self-consistent phonons (a learned potential corrected by r2SCAN, on DFT's structure as the potential relaxed it when warm) gives SrScSiH in P-6m2 (temperature: 300) a minimum static SCPH frequency in the supercell at 300 K with a machine-learned potential corrected to r2SCAN of 51 cm-1, a lowest static phonon frequency among unit-cell-doubling modes at 300 K from SCPH using an r²SCAN-corrected interatomic potential of 65 cm-1, a static-limit frequency of the softest q = 0 optical phonon at 300 K from SCPH with a machine-learned force field corrected to r²SCAN of 133 cm-1, a static frequency of the softest zone-centre optic mode, when that mode is polar, from SCPH at 300 K using an r²SCAN-corrected interatomic potential of 133 cm-1, an anharmonicity measure σ at 300 K from SCPH with an r2SCAN-corrected potential of 0.28 and a volume at 300 K from SCPH with an r2SCAN-corrected machine-learned potential of 21.26 Å^3/atom.

isotropic Eliashberg theory in r2SCAN predicts that InLi₂Rh in F-43m, cubic has a superconducting critical temperature Tc (isotropic Migdal–Eliashberg, r2SCAN) of 0.0 K.

r²SCAN gives AuBaBiPb₂ in I4mm, tetragonal a density of 9.68 g cm⁻³, a formation energy ΔEcp relative to the most competing phases of 106 meV atom⁻¹, an atomisation energy per atom of 3.13 eV/atom and a DOS at EF of 0.41 per eV per atom.

r2SCAN+rVV10 gives Br₃HS₃Zr₂ in Cm, monoclinic a density of 3.82 g cm⁻³, a formation energy ΔEcp relative to the most competing phases of 50 meV atom⁻¹ and an atomisation energy per atom of 4.50 eV/atom.

r2SCAN, harmonic predicts that O₃PdSr₂ in Immm, orthorhombic has a lowest Γ-point optical phonon frequency (r2SCAN, negative if imaginary) of -89 cm-1, a r2SCAN wavenumber of the highest optical mode at Γ excluding the non-analytical term of 624 cm-1, a lowest cell-doubling phonon frequency (r2SCAN, negative if imaginary) of -80 cm-1, a max. imag. phonon freq. (r2SCAN, listed as negative, 0 if none) of -89 cm-1 and a max. phonon freq. (r2SCAN) of 748 cm-1.

r²SCAN gives NiPtW in Imm2, orthorhombic a calculated energy band gap of 0.00 eV.

r²SCAN predicts that PbTh in Fm-3m, cubic has a formation energy from the elements of -0.48 eV/atom.

r2SCAN+rVV10 gives Br₂Sb in I4/mcm, tetragonal a lowest of the three principal plasma energies of 0.57 eV, a flat-surface solar absorptance of 53 %, a LSPR quality factor −ε′/ε″ (λ = 633 nm) of 0.00 and a reflectance at 633 nm of 49 %.

r²SCAN predicts that CaCs₂O₄Sn in Pnma, orthorhombic (temperature: 300) has a lattice thermal conductivity along the most conductive direction at 300 K (BTE, r2SCAN) of 0.92 W m⁻¹ K⁻¹, an isotopically pure average lattice thermal conductivity at 300 K (r2SCAN, BTE) of 0.85 W m⁻¹ K⁻¹, a four-phonon scattering fraction for heat-carrying modes at 300 K from the Boltzmann transport equation with r2SCAN of 17 % and a phonon MFP at 50% of cumulative κL at 300 K from the Boltzmann transport equation with r2SCAN of 4.3 nm.

HSE predicts that BLa₃S₆ in Cmc2₁, orthorhombic has a calculated smallest direct band-gap energy Eg,dir of 2.75 eV.

r²SCAN predicts that CsH₆IrPb in R3m, rhombohedral has a net magnetization of 0.00 μB per atom.

GGA-PBE gives NiAs-type nickel bismuthide a formation energy from the elements of -0.02 eV/atom. In experiments on it, the formation enthalpy is -7.41 kJ/mol (at 298 K, by solution calorimetry).

r2SCAN+rVV10 predicts that Hf₅NiSb₃ in P6₃/mcm, hexagonal has a net magnetization of 0.00 μB per atom.

GW (G0W0@r2SCAN) gives BLiO₄Zn₂ in Pmc2₁, orthorhombic a calculated energy band gap of 5.69 eV.

r²SCAN predicts that CsCuO in Cmcm, orthorhombic has a density of 4.51 g cm⁻³, a formation energy ΔEcp relative to the most competing phases of -57 meV atom⁻¹ and an atomisation energy per atom of 3.54 eV/atom.

r²SCAN gives TiH2 in P63/mmc (no spin) a cell volume per atom of 7.2 Å^3/atom. In the lab, TiH2 (Fm-3m) shows a volume of 7.42 Å³/atom (diffraction).

r²SCAN predicts that AlF₄HK₂ in P4/mmm, tetragonal has a net magnetization of 0.00 μB per atom.

r2SCAN+rVV10, averaged at 300 K gives AgGaTe₄Zn₂ in I-42m, tetragonal an average effective mass of holes of 0.52 m_0.

r²SCAN predicts that AlBa₂Li₄P in Pmm2, orthorhombic has a net magnetization of 0.00 μB per atom.

r²SCAN gives BrNZn₂ in I-42d, tetragonal a net magnetization of 0.00 μB per atom.

r²SCAN gives NiAs-type scandium monotelluride in P6₃/mmc, hexagonal a ħω_p (r²SCAN) of 3.13 eV, a r2SCAN resistivity of a square wire of width 8 nm at 300 K of 38.4 micro-ohm cm, a r2SCAN electron-phonon resistivity at 77 K in the Ziman approximation of 7.24 micro-ohm cm, a temperature coefficient of the phonon-limited resistivity at 300 K in r2SCAN of 0.36 % per K, a τ_Drude (300 K, r2SCAN) of 11.4 fs and a ρ_max/ρ_min over crystal directions of 2.17.

HSE gives AsCa₂H in P4/nmm, tetragonal a cell volume per atom of 20.0 Å^3/atom.

r²SCAN gives LiGeCl3 in R-3 a cell volume per atom of 24.6 Å^3/atom.

PBEsol, Reuss's bound at 300 K gives LuUC2 in R-3m a PBEsol Reuss bulk modulus KR at 300 K of 171.4 GPa.